Simulation summary

r2SCAN+rVV10 predicts that copper niobium molybdenum selenide (CuNbMo<sub>2</sub>Se<sub>6</sub>) (P2/m) has a bulk modulus of 72 GPa.
r2SCAN gives cobalt niobium telluride (Co<sub>4</sub>NbTe<sub>4</sub>) (I4/m) a bulk modulus of 49 GPa.
r2SCAN predicts that the Y-Zr-Mn-Al compound YZrMnAl<sub>3</sub> (P6<sub>3</sub>mc) has a crystal density of 4.65 g/cm3, a signed distance to the hull of all other phases (positive above) of 36 meV/atom, a cohesion energy of 4.46 eV atom⁻¹ and a D(E<sub>F</sub>) of 0.36 per eV per atom.
HSE06 gives lithium copper sulfide (Li<sub>3</sub>CuS<sub>2</sub>) (I-42d) a theoretical E<sub>g</sub> (direct) of 3.38 eV and a crystal density of 2.78 g/cm3.
r2SCAN+rVV10 gives silver bismuth sulfide (AgBiS<sub>2</sub>) (P4/mmm) a ΔE<sub>f</sub> of -0.23 eV atom⁻¹. Experimentally, AgBiS2 (phase not stated) has a formation enthalpy of -118.6 kJ/mol (298 K, EMF).
r2SCAN+rVV10 predicts that MgAc<sub>2</sub>SiN<sub>4</sub> (I-4) has a V/N of 15.0 A^3/atom.
r2SCAN predicts that lithium scandium silicide (LiScSi) (F-43m) has a theoretical band gap E<sub>g</sub> of 0.86 eV.
r2SCAN gives Sn<sub>11</sub>SiO<sub>24</sub> (Cmmm) (slab: large) (remark: −1.78 eV on another face) a *NH<sub>3</sub> adsorption energy ΔE from r2SCAN of -2.17 eV.
r2SCAN predicts that a (102) slab of manganese iron oxide (Mn<sub>2</sub>Fe<sub>3</sub>O<sub>2</sub>) (I4/mmm) has a work function of 4.21 eV.
r2SCAN gives MnFe6Co4Al (Pmma) a G of 106 GPa and a modulus of elasticity of 264 GPa.
r2SCAN gives manganese oxide (MnO<sub>2</sub>) (Pa-3) a V/N of 8.5 A^3/atom. In the lab, MnO2 (P42/mnm) shows a volume of 9.25 Å³/atom (diffraction).
r2SCAN predicts that rhenium aluminum silicide (Re<sub>3</sub>Al<sub>2</sub>Si<sub>4</sub>) (Fmmm) has a ΔE<sub>f</sub> of -0.39 eV atom⁻¹.
r2SCAN gives beta-Bi<sub>2</sub>O<sub>3</sub> a V/N of 17.4 A^3/atom. Experiment gives it a volume of 16.91 Å³/atom (diffraction).
r2SCAN predicts that NiGaSn (Cmce) has a V/N of 16.8 A^3/atom.
r2SCAN+U predicts that uranium tantalum oxide (UTaO<sub>5</sub>) (Pbcm) has a bulk modulus of 186 GPa.
HSE06 predicts that magnesium titanium oxide (Mg<sub>4</sub>Ti<sub>3</sub>O<sub>10</sub>) (C2) (remark: without LO-TO splitting) has a highest optical phonon frequency at Γ of 768 cm⁻¹.
r2SCAN+rVV10 predicts that titanium niobium silicide (TiNbSi<sub>4</sub>) (F222) has a ΔE<sub>f</sub> of -0.56 eV atom⁻¹.
r2SCAN gives gallium molybdenum oxide (GaMoO<sub>4</sub>) (C2/m) an energy change from FM to the most stable non-FM ordering of -2 meV per magnetic atom.
r2SCAN predicts that a (001) slab of scandium hafnium silicide (ScHfSi<sub>2</sub>) (Amm2) has a surface energy σ of 1.68 J/m^2.
r2SCAN predicts that manganese cobalt arsenide (Mn<sub>4</sub>CoAs<sub>4</sub>) (I4/m) has a V/N of 16.7 A^3/atom.
r2SCAN gives a (11-1) slab of iridium boride (IrB<sub>2</sub>) (C2/m) a surface energy σ of 1.05 J/m^2.
r2SCAN+rVV10 gives TlRhO<sub>4</sub>H<sub>2</sub> (C2/c) a G of 36 GPa and a modulus of elasticity of 98 GPa.
r2SCAN predicts that Ca<sub>23</sub>HgSb<sub>8</sub>B<sub>8</sub>O<sub>24</sub>(10-11) (P3) has a surface energy σ of 0.94 J/m^2.
r2SCAN gives Ta<sub>6</sub>B<sub>4</sub>C<sub>5</sub> (C2/m) a G of 196 GPa and a modulus of elasticity of 488 GPa.
r2SCAN predicts that the Y-Pd-Ga compound Y<sub>4</sub>PdGa<sub>12</sub> (Im-3m) has a net magnetization of 0.00 μB/atom.
r2SCAN+rVV10 gives cesium nickel tin telluride (CsNi<sub>27</sub>Sn<sub>9</sub>Te<sub>18</sub>) (P-6m2) a surface area fraction of the dominant form on the equilibrium crystal shape of 61 % and a Wulff shape elongation of 1.
r2SCAN gives lead bismuth ruthenium oxide (Pb<sub>3</sub>BiRu<sub>4</sub>O<sub>13</sub>) (Cm) a V/N of 13.0 A^3/atom.
HSE06 predicts that Pr<sub>2</sub>TeSe<sub>2</sub> (I-42d) (remark: 4f levels left out) has a theoretical band gap E<sub>g</sub> of 1.87 eV.
r2SCAN gives the Li-Ac-Pt compound Li<sub>2</sub>AcPt<sub>3</sub> (P6/mmm) a G of 45 GPa and a modulus of elasticity of 118 GPa.
r2SCAN gives the Y-Co-Ga compound Y<sub>2</sub>Co<sub>3</sub>Ga (R-3m) a V/N of 16.6 A^3/atom.
the study of a defect (r2SCAN+rVV10, along one configuration coordinate) predicts that an As dopant on a Se site (As<sub>Se</sub>) in magnesium cadmium selenide (Mg<sub>3</sub>CdSe<sub>4</sub>) (I-42m) has a RT width of the acceptor PL band of 0.38 eV and a HR factor of the defect of 15.1.
HSE06 predicts that SiO<sub>2</sub> (C2/m) has a theoretical band gap E<sub>g</sub> of 7.65 eV. In the lab, SiO2 (amorphous, fused silica) shows a band gap of 9.0 eV (298 K).